r2SCAN+D3(BJ) gives Au4In7Sn in P-43m a DOS near E$_F$ (about ±0.4 eV) of 0.334 states/eV per atom. GGA-PBE predicts that tetragonal W$_3$MoO$_{12}$ in P4, no. 75 has a heat of formation of -2.11 eV per atom. optB88-vdW gives rhombohedral Cu$_2$Ga$_2$Se$_3$Te in R3m, no. 160 (remark: doubtful: it includes the strain energy of another functional's geometry) a heat of formation of -0.11 eV per atom. GGA-PBE predicts that orthorhombic Sr$_2$TiSnO$_6$ in Amm2, no. 38 has a computed energy gap of 2.40 eV. GGA-PBE predicts that trigonal PbHgSTe in P3m1, no. 156 has a frequency of the lowest Γ-point optical mode (negative values denote imaginary frequencies) of 11.79 cm-1. PW91 gives Y2TaNbO8 in C2 (-3% uniaxial strain along [010]) a computed energy gap of 3.55 eV. GGA-PBEsol predicts that CoFe3 in P4/mmm (+0.75% biaxial strain in the (001) plane) has a mean atomic volume of 11.1 Å³ per atom. GGA-PBEsol gives monoclinic SnGe$_3$Si$_2$N$_8$ in Pm, no. 6 (-0.8% biaxial strain in the (001) plane) a strain energy per atom of 1.483 meV atom⁻¹ and a ⟨σ$_∥$⟩ (tension positive) of -2.379 GPa. GGA-PBE predicts that tetragonal Cs$_2$SnGeI$_6$ in P4/m, no. 83 (-2% uniaxial strain along [001]) has an average Poisson strain of 0.538 %. PBEsol+U gives rhombohedral Zn$_2$Ga$_3$AlO$_8$ in R-3m, no. 166 an electron band mass of 0.27 m0. GLLB-SC gives a sheet of WSeTe (-1% uniaxial strain in its plane, at right angles to a shortest lattice vector) (remark: doubtful) an electron band mass of 0.51 m0. vdW-DF predicts that trigonal MgZn$_5$O$_6$ in P3m1, no. 156 (+0.8% biaxial strain in the (10-10) plane) (remark: doubtful: the differences between the cells may be largely numerical noise or rounding) has an orientationally averaged effective hole mass (harmonic average) of 0.728 m0. GGA-PBEsol gives Hf5VC4 in P-3m1 a mean atomic volume of 14.1 Å³ per atom. HSE06@PBE gives rhombohedral Sn$_3$Ge$_3$N$_8$ in R3, no. 146 a computed energy gap of 1.84 eV. GGA-PBEsol gives hexagonal Sc$_5$GaN$_6$ in P-6m2, no. 187 an electron band mass of 0.51 m0. GGA-PBEsol predicts that hexagonal silicon carbide in P6$_3$/mmc, no. 194 (remark: doubtful: it includes the strain energy of another functional's geometry) has a ΔE relative to R3m of 708.5 meV atom⁻¹. DFT-LDA predicts that a sheet of SnPbSSe (-1.5% biaxial strain in its plane) has a computed energy gap of 1.10 eV. GGA-PBEsol predicts that tetragonal tin(IV) sulfide in P4$_2$/mnm, no. 136 has a mean atomic volume of 23.3 Å³ per atom. GGA-PBE gives monoclinic LiNiP$_2$ in P2$_1$/c, no. 14 a magnetization M of 0.00 Bohr magnetons per atom. SevenNet-0 (machine-learned potential) gives NiPdAl2 in P21/m a mean atomic volume of 13.5 Å³ per atom. MACE-MPA-0 (machine-learned potential) gives hexagonal CrWN$_2$ in P-6m2, no. 187 a mean atomic volume of 9.3 Å³ per atom. GGA-PBEsol gives trigonal SnSi$_3$ in P3m1, no. 156 a frequency of the lowest Γ-point optical mode (negative values denote imaginary frequencies) of 63.06 cm-1. GGA-PBE predicts that Ga4Al2P5As in Cm has an electron band mass of 0.16 m0. PET-MAD-S 1.6 (machine-learned potential) predicts that HfWTi2Si4 in Pm has a heat of formation of -0.61 eV per atom. DFT-LDA predicts that trigonal NiZnSn$_2$ in P-3m1, no. 164 (-3% biaxial strain in the (0001) plane, other dimensions held) (remark: without LO-TO splitting) has a highest-frequency Γ mode without LO–TO splitting of 268 cm-1. rev-vdW-DF2 predicts that MoVTe4 in P-6m2 has a mean atomic volume of 25.2 Å³ per atom. DFT-LDA predicts that trigonal TaWSe$_3$Te in P3m1, no. 156 has a DOS near E$_F$ (about ±0.2 eV) of 0.580 states/eV per atom. DFT-LDA gives trigonal Mg$_2$ZnO$_3$ in P-3m1, no. 164 (+1.5% biaxial strain in the (0001) plane) a computed energy gap of 3.02 eV. WC gives C15 ScAl$_2$ (+3% biaxial strain in the (001) plane) a frequency of the lowest Γ-point optical mode (negative values denote imaginary frequencies) of 139.9 cm-1. RPBE gives CdHg2S3 in Imm2 (remark: doubtful: the gap is so narrow that the bands may be inverted) an electron band mass of 0.03 m0. GGA-PBE gives monoclinic CoPdGe$_2$ in P2$_1$, no. 4 a mean atomic volume of 14.6 Å³ per atom. GGA-PBE predicts that γ-germanium(IV) nitride in Fd-3m, no. 227 (remark: without LO-TO splitting) has a highest-frequency Γ mode without LO–TO splitting of 795 cm-1. As measured, Ge3N4 (Fd-3m) has a highest zone-centre phonon of 854 cm⁻¹ (polycrystal, Raman).